Computed values

Formula	Space group	Case	Method	Remark	Average volume per atom [A^3/atom]	measured
Fe3Al	Fm-3m	+0.75% uniaxial strain along [110]	MS-B86bl	doubtful: the cells may differ in a second way, such as a distortion that only some of them made, so their differences needn't come from the stated change	11.7	-
BaAl2SnO6	P4/mmm	at a pressure of 8 GPa	rigid-ion Morse (force field)	-	10.3	-
B2 TiRu	-	uniaxial strain ∥ [111]: +1.5%	DFT-PBEsol	-	14.2	unstrained TiRu (Pm-3m): volume = 14.47 Å³/atom (diffraction)
cubic Ag2MoO4	-	-	DFT-PBEsol	-	13.9	volume = 14.45 Å³/atom (298 K, diffraction)
dimorphite (As4S3)	-	biaxial ε∥ = -0.5%, (001) plane	SevenNet-0+D3(BJ) (machine-learned potential)	doubtful: it relaxed to a cell whose proportions differ from the given one's by over 8%	24.1	unstrained As4S3 (Pnma): volume = 26.08 Å³/atom (diffraction)
Ta5CN4	R-3m	at a pressure of 1.5 GPa	DFT-PBEsol	-	10.5	-
hexagonal Ti3Sn	-	uniaxial strain ∥ [0001]: +0.75%	DFT-PBEsol	-	17.4	-
Mn3CoNi12	P4/mmm	-	DFT (r2SCAN)	-	11.1	-
CuC2N3	Cmcm	uniaxial strain ∥ [001]: -1%	r2SCAN+D3(BJ)	doubtful: it relaxed to a cell whose proportions differ from the given one's by over 8%	12.7	-
Cd3Sn2S3Te2	R3m	-	PET-OMAD-S (machine-learned potential)	-	24.0	-
LuCo	R-3m	-	DFT (r2SCAN)	-	18.8	-
NbSiSe	P4/nmm	biaxial ε∥ = +0.8%, (001) plane	r2SCAN+D3(BJ)	-	18.3	-
Zr2CrMnCo2	Cmcm	-	DFT (r2SCAN)	doubtful: it relaxed to a cell whose proportions differ from the given one's by over 8%	15.1	-
Fe6InGa3Al2	Cm	-	DFT (r2SCAN)	doubtful	13.7	-
RbSmO2	R-3m	uniaxial strain ∥ [0001]: -1.5%	DFT-PBEsol	-	17.4	unstrained RbSmO2 (R-3m): volume = 18.23 Å³/atom (diffraction)
ordered AgBr0.5I0.5	P4/mmm	-	DFT (r2SCAN)	-	26.5	-
Hf3Zr3PtSb2	P-62m	biaxial ε∥ = +0.5%, (11-20) plane	DFT (r2SCAN)	-	21.7	-
BaCrS2	P4/nmm	-	DFT-PBEsol	-	23.0	-
Y2Sc2Ge2N	I4/mmm	-	DFT-PBEsol	-	19.4	-
K2PdF6	Fm-3m	-	DFT (r2SCAN)	-	15.2	K2PdF6 (P-3m1): volume = 14.68 Å³/atom (diffraction)
HfNi6Ge6	P6/mmm	-	PET-OMat-S (machine-learned potential)	-	13.6	-
C2N2O6S2	C2/c	at a pressure of 1.5 GPa	r2SCAN+D3(BJ)	-	11.8	-
Ti5AgIn4	P4/mmm	-	PET-OMat-S (machine-learned potential)	-	18.9	-
Ba3BiO	Pm-3m	-	WC	-	31.2	-